Calculated properties

Within HSE06, Ca9Sn3O2 in P-3m1 is found to have a calculated E_gap of 0.53 eV. pyrite-type PtN2 was studied in r²SCAN+rVV10, where its calculated E_gap equals 1.73 eV. Within PBEsol, SrPd2Pt3 in P6/mmm is found to have a calculated E_gap of 0.00 eV. Cs2Co3S4 in Ibam was studied in r2SCAN, where its calculated E_gap equals 0.73 eV. In2TeS2 in I4_1md was studied in HSE06, where its calculated E_gap equals 2.50 eV. Within r2SCAN, Hf3AlGe5 in Amm2 is found to have a calculated E_gap of 0.00 eV. Within HSE06, Y4GaN3 in P6_3/mmc is found to have a calculated E_gap of 0.00 eV. BeCN2 in I-4m2 was studied in DD-RSH-CAM, where its calculated E_gap equals 6.49 eV. Within r²SCAN+rVV10, Hg2BeTe3 in Cmc2_1 is found to have a calculated E_gap of 0.81 eV. Within r2SCAN, ReBe4Cd3Sn8P16 in I-4 is found to have a calculated E_gap of 0.00 eV. Within HSE06, ScSbS3 in P2_1/m is found to have a calculated E_gap of 1.80 eV. open-framework Si (Si24) (start: r²SCAN) was studied in GW (G₀W₀@r²SCAN), where its calculated E_gap equals 1.16 eV. When it is measured, the band gap is 1.29 eV (powder, optical absorption edge). Al4GeO8 in C2/m was studied in DD-RSH-CAM with spin-orbit coupling, where its calculated E_gap equals 8.19 eV. alpha-Sr3(PO4)2 in R-3m was studied in HSE06, where its calculated E_gap equals 7.45 eV. Within r²SCANh, ordered Mg0.125Zn0.875TeO4 in C2 is found to have a calculated E_gap of 2.71 eV. Within an optimally tuned hybrid with spin-orbit coupling, Sr2Ta2O7 in Cmcm is found to have a calculated E_gap of 5.24 eV. Measurements on it find a band gap of 4.5 eV.